Simulation summary

DFT (r2SCAN) run on Fe3Ge4Sb3 in Im-3m finished: G = 96 GPa, elastic modulus = 193 GPa
DFT (r2SCAN) run on Li2MgMn3GeAs2(001) surface in Cmme, No. 67 finished: surface energy σ = 0.54 J/m2
DFT (r2SCAN) run on Ta3Re2B2 in Cmmm, (111) surface finished: work function φ = 4.84 eV
hybrid DFT (HSE06) run on indium monosulfide in P63/mmc, No. 194 finished: theoretical minimum direct band gap = 1.63 eV, theoretical electronic band gap Eg with SOC included = 1.63 eV; vs observed: InS (Pnnm): band gap 1.9 eV (single crystal, 300 K, optical measurements); InS (β, orthorhombic): smallest direct gap 2.58 eV